Computed values

[GFN1-xTB (tight binding)] Ga3AlN4 (Cm, no. 8), biaxial ε_∥ = -2%, (010) plane: energy relative to the unstrained cell = 6.479 meV/atom, mean in-plane stress, positive in tension = -4.133 GPa
[MACE-MPA-0 (machine-learned potential)] cupric oxide (P42/mmc, no. 131), biaxial ε_∥ = -1.5%, (001) plane: volume = 11 Å³/atom; vs lab value: unstrained CuO (C2/c): volume = 10.13 Å³/atom (diffraction)
[PBE0] Hg3S2Te (P3m1, no. 156), in the Cd3S2Te lattice: theoretical band gap = 0.0 eV
[PBEsol+D3(BJ)] LiGa3 (Pm-3m, no. 221): volume = 15 Å³/atom
[GGA-PBEsol] CdHgZnTe3 (P3m1), -2.4% biaxial strain in the (0001) plane: lattice constant a = 4.386 Å, lattice constant c = 11.23 Å, density = 6.755 g/cm³, mean distance to the nearest neighbour = 2.699 Å, shortest distance from Zn to its first shell of neighbours = 2.620 Å, longest distance from Zn to its first shell of neighbours = 2.661 Å
[optB88-vdW] MoAsI (Pnma, no. 62): density of states within about 0.4 eV of the Fermi level = 0.598 states/eV per atom
[GGA-PBE] SiZrO4 (I-4m2), -2.4% biaxial strain in the (001) plane: volume = 11 Å³/atom; vs lab value: unstrained SiZrO4 (I41/amd): volume = 10.88 Å³/atom (diffraction)
[WC] RbNaBi2F8 (P2/m): volume = 17 Å³/atom